DFT results

Task: estimate the mBJ result for Ba2LaRuO6 (R-3) (+1% axial strain in the [0001] direction) (remark: not the ground state).
Answer: maximum site-projected spin moment 2.115 μ_B
In the lab, unstrained Ba2LaRuO6 (P-1) shows an ordered moment of 1.96 μB (powder, for Ru, neutron diffraction).

Q: What does N12 give for Ag2CrInO4 (C2/m) (remark: not the ground state)?
A: The maximum site-projected spin moment is 2.747 μ_B.

Task: estimate the hybrid DFT (HSE06) result for VCrPt4 (Pmmm) (-1.5% axial strain in the [010] direction) (remark: doubtful: the cells may be in different spin or electronic states, so their differences needn't come from the stated change).
Answer: maximum site-projected spin moment 3.369 μ_B, strain-induced change in total energy 1.184 meV/atom and uniaxial normal stress (compression negative) -1.661 GPa

Task: estimate the DFT-LDA result for Ag3PdNi (P2/m) (external pressure of 16 GPa) (remark: doubtful).
Answer: maximum site-projected spin moment 0.000 μ_B

Q: What does HSE03 give for CuSeO3 (P-1) (at 8 GPa) (remark: not the ground state)?
A: The maximum site-projected spin moment is 0.753 μ_B.
Experiment gives CuSeO3 (monoclinic, P21/c) at ambient pressure an ordered moment of 0.46 μB (for Cu, 1.5 K, neutron diffraction).

Q: What does r2SCAN+D3(BJ) give for CuF3 (C2/m) (biaxially strained by -1.6% in the (001) plane)?
A: The maximum site-projected spin moment is 1.206 μ_B, the strain-induced change in total energy is 3.034 meV/atom and the average in-plane stress (tensile positive) is -2.564 GPa.

Q: What does HISS give for CrF3 (R-3c)?
A: The maximum site-projected spin moment is 2.591 μ_B.
Measurements on it find an ordered moment of 3 μB (rhombohedral VF3 type, for Cr, neutron diffraction).

Task: estimate the BLYP result for Li2MnSnSe4 (I-4).
Answer: maximum site-projected spin moment 4.197 μ_B

Q: What does HSE06+D3(BJ) give for VMoSSe3 (P3m1)?
A: The maximum site-projected spin moment is 1.141 μ_B.

Task: estimate the DFT (PBEsol) result for InGaAlVAs4 (Pm) (under uniaxial strain of +2.4% in the [100] direction, other dimensions fixed).
Answer: maximum site-projected spin moment 1.793 μ_B, strain-induced change in total energy 4.085 meV/atom and uniaxial normal stress (compression negative) 2.284 GPa

Q: What does HISS give for Ti3Cr2Si2C7 (R3m)?
A: The maximum site-projected spin moment is 2.286 μ_B.

Task: estimate the DFT (r2SCAN) result for Mn5Hg2S6Se (Imm2) (remark: not the ground state).
Answer: maximum site-projected spin moment 4.487 μ_B

Q: What does hybrid DFT (HSE06) give for Sr2FeCuO6 (R-3)?
A: The maximum site-projected spin moment is 2.817 μ_B.

Task: estimate the PBEsol+U result for Sr2K2NiO2Se2 (I4/mmm).
Answer: maximum site-projected spin moment 1.770 μ_B

Task: estimate the HSE12 result for Mn4HgSTe4 (R3m) (lattice parameters set to Mg4HgSTe4 values).
Answer: maximum site-projected spin moment 4.732 μ_B

Task: estimate the BEEF-vdW result for SrRuTeO6 (P312) (-1.6% axial strain in the [0001] direction).
Answer: maximum site-projected spin moment 1.473 μ_B, strain-induced change in total energy 1.229 meV/atom and uniaxial normal stress (compression negative) -1.386 GPa

Q: What does hybrid DFT (HSE06) give for NaGaVO4 (I-4)?
A: The maximum site-projected spin moment is 0.799 μ_B.

Q: What does PBEsol+SOC give for CaCoOS (Cmc21)?
A: The maximum site-projected spin moment is 2.052 μ_B and the maximum magnitude of the site-projected orbital moment is 0.127 μ_B.
When CaCoOS (P63mc) is measured, the ordered moment is 2.72 μB (for Co, 8 K, neutron powder diffraction).

Q: What does hybrid DFT (HSE06) give for CoBa2I6 (C2/m)?
A: The maximum site-projected spin moment is 2.688 μ_B.

Task: estimate the HSEsol result for SrCuBr4 (I4/mcm).
Answer: maximum site-projected spin moment 0.541 μ_B

Q: What does HISS give for VMoS2Se2 (P-6m2)?
A: The maximum site-projected spin moment is 1.203 μ_B.

Q: What does WC give for KIrF6 (R-3m)?
A: The maximum site-projected spin moment is 1.240 μ_B.

Q: What does hybrid DFT (HSE06) give for MoO2 (Fm-3m)?
A: The maximum site-projected spin moment is 1.459 μ_B.

Q: What does LDA+U give for AgNi2AlO4 (I-42m)?
A: The maximum site-projected spin moment is 1.591 μ_B.